When 3R-gallium selenide (+0.5% strain applied along the [112̄0] axis) is calculated with HSE06+D3, the lattice parameter c is 24.51 Å, the D_calc is 4.914 g cm⁻³, the ⟨d_NN⟩ is 2.454 Å, the min. Se–1NN distance is 2.458 Å and the maximum distance from Se to its first-shell neighbors is 2.462 Å. In experiments on unstrained GaSe (hexagonal, layered), the density is 5.03 g/cm³. In experiments on unstrained GaSe (γ, R3m), a = 3.755, c = 23.92 Å.

When Bi₂Ge₃O₉ (P6₃/m) (biaxial ε_∥ = -2.4%, (112̄0) plane) is calculated with r2SCAN+D3(BJ), the lattice parameter c is 9.617 Å, the D_calc is 6.496 g cm⁻³, the ⟨d_NN⟩ is 1.792 Å, the min. O–1NN distance is 1.723 Å, the maximum distance from O to its first-shell neighbors is 1.790 Å and the ε_⊥ (normal to the (112̄0) plane) is 1.338 %. When unstrained Bi2Ge3O9 (P63/m) is measured, a = 7.006, c = 9.786 Å (diffraction).

When AlAg₄Sc₅ (P4/mmm) (biaxial ε_∥ = -0.75%, (100) plane) is calculated with DFT-r2SCAN, the lattice parameter c is 16.95 Å, the D_calc is 5.745 g cm⁻³, the ⟨d_NN⟩ is 2.936 Å, the min. Al–1NN distance is 2.949 Å, the maximum distance from Al to its first-shell neighbors is 2.949 Å and the ε_⊥ (normal to the (100) plane) is 1.031 %.

When HgGeTe (P3m1) is calculated with r2SCAN+rVV10 (remark: doubtful), the lattice parameter c is 5.479 Å.

We ran DFT-r2SCAN on InPt₆Ni (P4/mmm) (biaxial ε_∥ = +1%, (100) plane) and found that its lattice parameter c is 7.927 Å, its D_calc is 18.20 g cm⁻³, its ⟨d_NN⟩ is 2.725 Å, its min. In–1NN distance is 2.782 Å, its maximum distance from In to its first-shell neighbors is 2.872 Å and its ε_⊥ (normal to the (100) plane) is -1.367 %.

We ran DFT-PBEsol on D019 Co₃W (biaxial ε_∥ = +1.6%, (101̄0) plane) and found that its lattice parameter c is 4.109 Å, its D_calc is 13.15 g cm⁻³, its ⟨d_NN⟩ is 2.461 Å, its min. Co–1NN distance is 2.445 Å, its maximum distance from Co to its first-shell neighbors is 2.643 Å and its ε_⊥ (normal to the (101̄0) plane) is -1.087 %. Experiment gives unstrained Co3W (Ni3Sn type (D0_19), P63/mmc) a = 5.13, c = 4.13 Å (X-ray diffraction).

We ran r2SCAN+D3(BJ) on Bi2Te3-type indium(III) telluride (+1.5% strain applied along the [112̄0] axis) and found that its lattice parameter c is 29.16 Å, its D_calc is 6.564 g cm⁻³, its ⟨d_NN⟩ is 2.925 Å, its min. In–1NN distance is 2.875 Å, its maximum distance from In to its first-shell neighbors is 3.164 Å and its mean transverse normal strain is -0.519 %. As measured, In2Te3 (tetradymite type, R-3m) has a = 4.27, c = 29.65 Å (high-pressure phase). As measured, unstrained In2Te3 (F-43m) has a density of 5.75 g/cm³.

We ran DFT-PBEsol on Fe₅Nb₄Sc (P4/mmm) (-1.2% strain applied along the [100] axis) and found that its lattice parameter c is 15.31 Å, its D_calc is 8.308 g cm⁻³, its ⟨d_NN⟩ is 2.603 Å, its min. Nb–1NN distance is 2.554 Å, its maximum distance from Nb to its first-shell neighbors is 2.623 Å and its mean transverse normal strain is 0.404 %.

We ran DFT-r2SCAN on SrCaMg2Cu4 (P4/mmm) (-1% uniaxial strain along [100]) and found that its lattice parameter c is 26.59 Å, its D_calc is 4.539 g cm⁻³, its ⟨d_NN⟩ is 2.732 Å, its min. Cu–1NN distance is 2.473 Å, its maximum distance from Cu to its first-shell neighbors is 2.751 Å and its mean transverse normal strain is 0.374 %.

We ran DFT-r2SCAN on In4Al3Sb2As5 (R3m) (-1.6% biaxial strain in the (10-10) plane) and found that its lattice parameter c is 72.50 Å, its D_calc is 5.030 g cm⁻³, its ⟨d_NN⟩ is 2.556 Å, its min. Al–1NN distance is 2.427 Å, its maximum distance from Al to its first-shell neighbors is 2.647 Å and its ε_⊥ (normal to the (101̄0) plane) is 1.204 %.

When L11 CuPt (biaxial ε_∥ = -0.8%, (101̄0) plane) is calculated with DFT-r2SCAN, the lattice parameter c is 12.70 Å, the D_calc is 15.87 g cm⁻³, the ⟨d_NN⟩ is 2.634 Å, the min. Pt–1NN distance is 2.634 Å, the maximum distance from Pt to its first-shell neighbors is 2.727 Å and the ε_⊥ (normal to the (101̄0) plane) is 0.725 %. When unstrained CuPt (L1_1 (rhombohedral, ordered), R-3m) is measured, a = 2.7, c = 12.9 Å. When unstrained CuPt (hongshiite, R-3m) is measured, the density is 15.75 g/cm³.

We ran DFT-r2SCAN on Bi₂AuAgSr₂ (P4̄m2) (-2% strain applied along the [100] axis) and found that its lattice parameter c is 7.186 Å, its D_calc is 8.214 g cm⁻³, its ⟨d_NN⟩ is 3.051 Å, its min. Sr–1NN distance is 3.063 Å, its maximum distance from Sr to its first-shell neighbors is 3.117 Å and its mean transverse normal strain is 0.701 %.

When Hg₄PbS₅ (I4/mmm) is calculated with DFT-r2SCAN (remark: doubtful: two programs disagree under PBEsol), the lattice parameter c is 27.58 Å.

We ran DFT-r2SCAN on NiRu₂Nb (P4/mmm) (biaxial ε_∥ = -2.4%, (100) plane) and found that its lattice parameter c is 3.634 Å, its D_calc is 10.98 g cm⁻³, its ⟨d_NN⟩ is 2.609 Å, its min. Ru–1NN distance is 2.609 Å, its maximum distance from Ru to its first-shell neighbors is 2.715 Å and its ε_⊥ (normal to the (100) plane) is 2.390 %.

When Rh₅V₄Nb (P4/mmm) (-1.2% strain applied along the [100] axis) is calculated with DFT-r2SCAN, the lattice parameter c is 18.44 Å, the D_calc is 9.760 g cm⁻³, the ⟨d_NN⟩ is 2.636 Å, the min. Nb–1NN distance is 2.717 Å, the maximum distance from Nb to its first-shell neighbors is 2.821 Å and the mean transverse normal strain is 0.318 %.

We ran HSE06+D3 on gallium(II) sulfide (R3̄m) (biaxial ε_∥ = +2%, (101̄0) plane) and found that its lattice parameter c is 24.19 Å, its D_calc is 3.714 g cm⁻³, its ⟨d_NN⟩ is 2.324 Å, its min. Ga–1NN distance is 2.324 Å, its maximum distance from Ga to its first-shell neighbors is 2.454 Å and its ε_⊥ (normal to the (101̄0) plane) is -0.938 %. In experiments on unstrained GaS (3-layer polytype, R-3m), a = 3.605, c = 23.45 Å (powder X-ray diffraction). In experiments on unstrained GaS (hexagonal (lamellar), P63/mmc), the density is 3.86 g/cm³.

We ran DFT-r2SCAN on TiNb₈ (I4/mmm) (biaxial ε_∥ = -2.4%, (100) plane) and found that its lattice parameter c is 3.218 Å, its D_calc is 8.340 g cm⁻³, its ⟨d_NN⟩ is 2.822 Å, its min. Ti–1NN distance is 2.837 Å, its maximum distance from Ti to its first-shell neighbors is 2.837 Å and its ε_⊥ (normal to the (100) plane) is 2.658 %.

When Mo₁₀B₄AsP (I422) (-1% strain applied along the [100] axis) is calculated with DFT-r2SCAN, the lattice parameter c is 11.20 Å, the D_calc is 9.170 g cm⁻³, the ⟨d_NN⟩ is 2.270 Å, the min. As–1NN distance is 2.583 Å, the maximum distance from As to its first-shell neighbors is 2.800 Å and the mean transverse normal strain is 0.339 %.

We ran DFT-r2SCAN on Sn₄CuPd₂ (R3̄m) (biaxial ε_∥ = +1%, (112̄0) plane) and found that its lattice parameter c is 27.49 Å, its D_calc is 8.507 g cm⁻³, its ⟨d_NN⟩ is 2.684 Å, its min. Cu–1NN distance is 2.616 Å, its maximum distance from Cu to its first-shell neighbors is 2.784 Å and its ε_⊥ (normal to the (112̄0) plane) is -1.218 %.

When MgBe₄Te₅ (I4̄m2) is calculated with DFT-r2SCAN (remark: doubtful: two programs disagree under PBEsol), the lattice parameter c is 29.60 Å.

When cesium lead bromide (P4/mbm) (-1% strain applied along the [100] axis) is calculated with DFT-HSE06, the lattice parameter c is 6.040 Å, the D_calc is 4.677 g cm⁻³, the ⟨d_NN⟩ is 3.154 Å, the min. Pb–1NN distance is 3.003 Å, the maximum distance from Pb to its first-shell neighbors is 3.020 Å and the mean transverse normal strain is 0.355 %. As measured, unstrained CsPbBr3 (orthorhombic, Pnma) has a density of 4.87 g/cm³ (300 K).

We ran DFT-HSE06 on Al7P4Sb3 (R3) (-2% biaxial strain in the (11-20) plane) and found that its lattice parameter c is 9.776 Å, its D_calc is 3.466 g cm⁻³, its ⟨d_NN⟩ is 2.412 Å, its min. Sb–1NN distance is 2.599 Å, its maximum distance from Sb to its first-shell neighbors is 2.643 Å and its ε_⊥ (normal to the (112̄0) plane) is 1.361 %.

When WC-type molybdenum monocarbide (-2% strain applied along the [11̄00] axis) is calculated with DFT-r2SCAN, the lattice parameter c is 2.826 Å, the D_calc is 8.772 g cm⁻³, the ⟨d_NN⟩ is 2.176 Å, the min. C–1NN distance is 2.176 Å, the maximum distance from C to its first-shell neighbors is 2.192 Å and the mean transverse normal strain is 0.436 %. When unstrained MoC (simple hexagonal, P-6m2) is measured, a = 2.9, c = 2.81 Å. When unstrained MoC (γ, hexagonal, P-6m2) is measured, the density is 8.7 g/cm³.

When HgPdCs₂Br₆ (I4/mmm) (-2% strain applied along the [100] axis) is calculated with DFT-HSE06, the lattice parameter c is 11.46 Å, the D_calc is 4.798 g cm⁻³, the ⟨d_NN⟩ is 2.752 Å, the min. Br–1NN distance is 2.450 Å, the maximum distance from Br to its first-shell neighbors is 2.460 Å and the mean transverse normal strain is 0.653 %.

When In₂Ag₃Cu₃ (R3̄m) (biaxial ε_∥ = -1.5%, (101̄0) plane) is calculated with DFT-r2SCAN, the lattice parameter c is 13.51 Å, the D_calc is 9.607 g cm⁻³, the ⟨d_NN⟩ is 2.783 Å, the min. Cu–1NN distance is 2.783 Å, the maximum distance from Cu to its first-shell neighbors is 2.897 Å and the ε_⊥ (normal to the (101̄0) plane) is 1.984 %.

When SiGe₄C₃ (I4̄2m) (biaxial ε_∥ = +4.5%, (100) plane) is calculated with DFT-HSE06, the lattice parameter c is 10.01 Å, the D_calc is 4.982 g cm⁻³, the ⟨d_NN⟩ is 2.085 Å, the min. Ge–1NN distance is 2.044 Å, the maximum distance from Ge to its first-shell neighbors is 2.317 Å and the ε_⊥ (normal to the (100) plane) is -3.087 %.

We ran DFT-r2SCAN on Al₃BN₄ (P6̄m2) (remark: doubtful) and found that its lattice parameter c is 8.275 Å.

We ran DFT-HSE06 on ordered Cd₀.₅Zn₀.₅S₀.₅Se₀.₅ (P6₃mc) (biaxial ε_∥ = -1%, (101̄0) plane) and found that its lattice parameter c is 13.26 Å, its D_calc is 4.991 g cm⁻³, its ⟨d_NN⟩ is 2.416 Å, its min. Cd–1NN distance is 2.523 Å, its maximum distance from Cd to its first-shell neighbors is 2.640 Å and its ε_⊥ (normal to the (101̄0) plane) is 0.954 %.

We ran DFT-r2SCAN on ordered Sr₂Ir₂GaSi₀.₅Ge₀.₅ (I4mm) (+1.2% strain applied along the [100] axis) and found that its lattice parameter c is 15.20 Å, its D_calc is 8.036 g cm⁻³, its ⟨d_NN⟩ is 2.697 Å, its min. Si–1NN distance is 2.398 Å, its maximum distance from Si to its first-shell neighbors is 2.398 Å and its mean transverse normal strain is -0.420 %.

We ran DFT-HSE06 on ordered CuGa₀.₅Al₀.₅S₂ (I4̄) (-3% strain applied along the [110] axis) and found that its lattice parameter c is 10.68 Å, its D_calc is 3.942 g cm⁻³, its ⟨d_NN⟩ is 2.273 Å, its min. S–1NN distance is 2.253 Å, its maximum distance from S to its first-shell neighbors is 2.321 Å and its mean transverse normal strain is 0.786 %.

We ran HSE06+D3 on C₄H₁₁NO₂S (Pmn2₁) (remark: doubtful: two programs disagree under rVV10) and found that its lattice parameter c is 6.372 Å. In experiments on C4H11NO2S (Pmn21), a = 7.733, b = 6.629, c = 6.587 Å (100 K, diffraction, on the paper's own axes).

When CuLi₈ (I4/mmm) (biaxial ε_∥ = -1%, (100) plane) is calculated with DFT-r2SCAN (remark: doubtful), the lattice parameter c is 4.090 Å and the maximum distance from Cu to its first-shell neighbors is 2.835 Å.